KCrF2Cl2 (P4/mmm) (on the lattice of KTiF2Cl2) was studied in DFT (PBEsol), where its highest spin magnetic moment among all atomic sites equals 2.384 Bohr magnetons.
C4H12Br4CuN2 (C2/c, no. 15) (at 3 GPa) was studied in rVV10, where its highest spin magnetic moment among all atomic sites equals 0.425 Bohr magnetons.
Within PBEsol+SOC, Mg4MnCd3S4Te4 (Cm, no. 8) is found to have a highest spin magnetic moment among all atomic sites of 4.262 Bohr magnetons and a largest single-atom μ_orb (magnitude) of 0.020 Bohr magnetons.
RbFeF6 (R-3m, no. 166) (spins parallel) was studied in LDA+U, where its highest spin magnetic moment among all atomic sites equals 2.497 Bohr magnetons.
Within PBE+U, Gd2OS2 (P2_1/c, no. 14) is found to have a highest spin magnetic moment among all atomic sites of 6.860 Bohr magnetons.
Pt2Re2Se5Te3 (P3m1) was studied in DFT-LDA (remark: doubtful), where its highest spin magnetic moment among all atomic sites equals 0.001 Bohr magnetons.
Within HISS, Zn3FeS4 (I-42m, no. 121) is found to have a highest spin magnetic moment among all atomic sites of 3.501 Bohr magnetons.
Ru5Co3PtNi (P4mm, no. 99) (on the lattice of Fe5Co3PtNi) was studied in DFT (PBEsol), where its highest spin magnetic moment among all atomic sites equals 0.957 Bohr magnetons.
Within DFT-LDA, CrMn2Cl6 (C2/m, no. 12) is found to have a highest spin magnetic moment among all atomic sites of 4.580 Bohr magnetons.
Within HSE12s, W3VCrN5 (R3m, no. 160) (remark: not the ground state) is found to have a highest spin magnetic moment among all atomic sites of 2.616 Bohr magnetons.
Within r2SCAN+rVV10, FeS6F2 (P-1, no. 2) (spins alternating (001) planes) is found to have a highest spin magnetic moment among all atomic sites of 3.623 Bohr magnetons and an E − EFM (reference started ferromagnetic) of -0.99 meV per Fe atom.
brucite-type H2FeO2 was studied in HSE06 hybrid DFT, where its highest spin magnetic moment among all atomic sites equals 3.695 Bohr magnetons. As measured, it has an ordered moment of 3.5 μB (for Fe, 10 K, neutron powder diffraction).
MnSe (P-3m1, no. 164) was studied in rev-vdW-DF2, where its highest spin magnetic moment among all atomic sites equals 3.645 Bohr magnetons and its median of the energy distribution of optical transitions equals 2.949 eV.
Within optB88-vdW, CrPt2In (P4/mmm, no. 123) (+2.4% biaxial strain in the (001) plane) is found to have a highest spin magnetic moment among all atomic sites of 3.586 Bohr magnetons.
Within DFT (PBEsol), Cs2FeBrF6 (I4/mmm, no. 139) (spins alternating (110) planes) is found to have a highest spin magnetic moment among all atomic sites of 4.046 Bohr magnetons and an E − EFM (reference started ferromagnetic) of -1.90 meV per Fe atom.
Cs2PuO2Br4 (C2/m) was studied in PBEsol+SOC, where its highest spin magnetic moment among all atomic sites equals 1.947 Bohr magnetons and its largest single-atom μ_orb (magnitude) equals 1.771 Bohr magnetons.
Within HSE06 hybrid DFT, Mn2Ag2AsS6 (C2/c, no. 15) (remark: doubtful: the cells may differ in a second way, such as a distortion that only some of them made, so their differences needn't come from the stated change) is found to have a highest spin magnetic moment among all atomic sites of 3.576 Bohr magnetons.
Rb2MgMnF6 (Fm-3m, no. 225) (spins alternating (111) planes) was studied in r2SCAN-L, where its highest spin magnetic moment among all atomic sites equals 4.608 Bohr magnetons.
Within HSE06 hybrid DFT, CaV4O10 (Pmm2, no. 25) (spins alternating (100) planes) is found to have a highest spin magnetic moment among all atomic sites of 0.988 Bohr magnetons.
Within HSE12, Cs2NiRhS4 (P2/c, no. 13) (-3% uniaxial strain along [010], other dimensions held) is found to have a highest spin magnetic moment among all atomic sites of 1.376 Bohr magnetons.
Within AM05, MgCdCoAs2O8 (P1, no. 1) is found to have a highest spin magnetic moment among all atomic sites of 2.577 Bohr magnetons.
Within r2SCAN+rVV10, CdNiC2O6 (R-3, no. 148) is found to have a highest spin magnetic moment among all atomic sites of 1.714 Bohr magnetons.
Within DFT-LDA, MnS (P4_2/mnm, no. 136) (on the lattice of CdS) is found to have a highest spin magnetic moment among all atomic sites of 4.274 Bohr magnetons. Measurements on unstrained MnS (α, Fm-3m) find an ordered moment of 5 μB (for Mn, 4.2 K).
CuV4AlTe8 (P-42m, no. 111) was studied in HSE06 hybrid DFT, where its highest spin magnetic moment among all atomic sites equals 2.135 Bohr magnetons.
Within DFT-LDA, TlCrF6 (R-3, no. 148) (+0.75% biaxial strain in the (0001) plane) is found to have a highest spin magnetic moment among all atomic sites of 2.342 Bohr magnetons, a MAE (positive for easy axis) of -0.005 meV atom⁻¹, an E_MCA/V (easy axis positive) of -0.069 MJ/m³, a M_orb for the most magnetic atomic species of -0.045 Bohr magnetons, a strain energy Es of 0.205 meV atom⁻¹ and a ⟨σ∥⟩ (tension positive) of 0.334 GPa.
Within DFT-LDA, SrCuCrS3 (P21/m) (spins up-up-down-down) is found to have a highest spin magnetic moment among all atomic sites of 2.752 Bohr magnetons and a total energy with respect to the solution started from parallel spins of 42.35 meV per Cr atom.
Hf2Co6C (Fm-3m, no. 225) was studied in DFT (PBEsol), where its highest spin magnetic moment among all atomic sites equals 0.365 Bohr magnetons, its transverse elastic wave velocity in the polycrystal equals 3.083 km s⁻¹ and its θD from the mean sound velocity equals 457.3 K.
Mn2CoPt (Cmmm) (on the lattice of Mn2CoNi) was studied in r2SCAN meta-GGA (remark: doubtful), where its highest spin magnetic moment among all atomic sites equals 3.239 Bohr magnetons.
Within TASK, MnTiF6 (Fm-3m, no. 225) (-1.5% biaxial strain in the (111) plane) is found to have a highest spin magnetic moment among all atomic sites of 4.683 Bohr magnetons.
SrMnCl4 (P2/m, no. 10) was studied in HSE06 hybrid DFT, where its highest spin magnetic moment among all atomic sites equals 4.589 Bohr magnetons.
Within PBEsol+SOC, Mg2Pt9Ir (P4/mmm, no. 123) (remark: doubtful) is found to have a highest spin magnetic moment among all atomic sites of 0.335 Bohr magnetons.
Within r2SCAN meta-GGA, MnGa2Se4 (I-4, no. 82) (+1% uniaxial strain along [001]) is found to have a highest spin magnetic moment among all atomic sites of 4.382 Bohr magnetons, a median of the energy distribution of optical transitions of 5.410 eV, a strain energy Es of 0.264 meV atom⁻¹ and a longitudinal stress in uniaxial tension (+) or compression (−) of 0.330 GPa. When unstrained MnGa2Se4 (I-4) is measured, the ordered moment is 4.8 μB (for Mn, neutron powder diffraction at 4.2 and 3 K).